DFT results

With DFT-PBE, we obtain for In2GaAlSe6 (Cm) an atomic volume of 25.4 Å3/atom.

Calculations on fluorite-type SrCl2 (Fm-3m) (started as fluorite) with SevenNet-l3i5 (machine-learned potential) yield an atomic volume of 29.1 Å3/atom. As measured, it has a volume of 28.30 Å³/atom (diffraction).

Calculations on Sb1 Sm1 Te1 (P4/nmm) (+3% biaxial strain in the (110) plane) with DFT-PBE yield an atomic volume of 31.9 Å3/atom.

Calculations on PbZnSe2 (P-6m2) with rev-vdW-DF2 yield an atomic volume of 31.1 Å3/atom.

With DFT-PBEsol, we obtain for F4 Sr1 Zn1 (P4/mmm) an atomic volume of 13.0 Å3/atom. As measured, F4 Sr1 Zn1 (I41/a) has a volume of 14.42 Å³/atom (diffraction).

Calculations on TaHfSi (P3212) with DFT-PBEsol yield an atomic volume of 17.3 Å3/atom.

With PET-OMat-S+D3(BJ) (machine-learned potential), we obtain for H1 O1 Rb1 (Cmcm) an atomic volume of 17.0 Å3/atom.

With DFT-PBEsol, we obtain for Mo3 N7 Ti4 (C2/m) an atomic volume of 9.5 Å3/atom.